HSE06 hybrid DFT predicts that RbLi2SbBr6 [R-3] has a mean atomic volume of 35 Å^3/atom. r2SCAN meta-GGA predicts that LaCo2Sn2B [P4/mmm] has a mean atomic volume of 18 Å^3/atom. r2SCAN+D3(BJ) gives Cu2Zn3 [R-3m] a mean atomic volume of 12 Å^3/atom. AM05 gives NiCuAg$_{3}$ [Cm] (P = 16 GPa) a mean atomic volume of 13 Å^3/atom. GGA-PBEsol gives SrAgSi [P6$_{3}$/mmc] a mean atomic volume of 24 Å^3/atom. B1WC predicts that stannite Cu$_{2}$CdSnS$_{4}$ (uniaxially strained by +3.6% along [100]) has a mean atomic volume of 21 Å^3/atom. r2SCAN meta-GGA gives YAgTe2 [P3m1] a mean atomic volume of 32 Å^3/atom. PET-MAD-S 1.6 (machine-learned potential) predicts that Sr$_{2}$RuRhSi$_{2}$ [P-4m2] has a mean atomic volume of 23 Å^3/atom. HSE06 hybrid DFT predicts that Ba5Sb2OSe [P4/mmm] has a mean atomic volume of 37 Å^3/atom. PET-OMat-S (machine-learned potential) predicts that GaAl$_{6}$As$_{7}$ [I-4m2] has a mean atomic volume of 24 Å^3/atom. GGA-PBEsol predicts that Mo$_{3}$Si$_{4}$ [I4/mmm] has a mean atomic volume of 14 Å^3/atom. DFT-LDA predicts that CoB [Cmcm] has a mean atomic volume of 7 Å^3/atom. When CoB (Pnma) is measured, the volume is 7.86 Å³/atom (diffraction). r2SCAN+SOC predicts that CrAs$_{2}$ [C2/m] (uniaxially strained by +4.5% along [001]) has a mean atomic volume of 16 Å^3/atom. HSEsol predicts that BeHgSn2As4 [I-42m] has a mean atomic volume of 24 Å^3/atom. DFT-LDA predicts that Mg3N2 [P63/mmc] has a mean atomic volume of 12 Å^3/atom. HSE06 hybrid DFT predicts that Zr4TeS3 [Pmm2] has a mean atomic volume of 19 Å^3/atom. HSE06 hybrid DFT predicts that AgTi$_{4}$ [I4/mmm] has a mean atomic volume of 17 Å^3/atom. DFT-LDA gives PtHgF6 [R-3] a mean atomic volume of 13 Å^3/atom. GGA-PBEsol gives TaPtAl [F-43m] a mean atomic volume of 18 Å^3/atom. r2SCAN meta-GGA predicts that TiSi$_{3}$C$_{4}$ [P-4m2] (P = 16 GPa) has a mean atomic volume of 10 Å^3/atom. MACE-MPA-0+D3(BJ) (machine-learned potential) gives AgGa$_{2}$S$_{3}$I [Cm] a mean atomic volume of 24 Å^3/atom. PET-OMAD-S (machine-learned potential) predicts that GePb$_{4}$C$_{4}$Sn [I-4] has a mean atomic volume of 20 Å^3/atom. HSE06 hybrid DFT gives ScRhNiHg [F-43m] a mean atomic volume of 16 Å^3/atom. PBE0 predicts that Rb2Ba2BiSb [P-4m2] has a mean atomic volume of 50 Å^3/atom.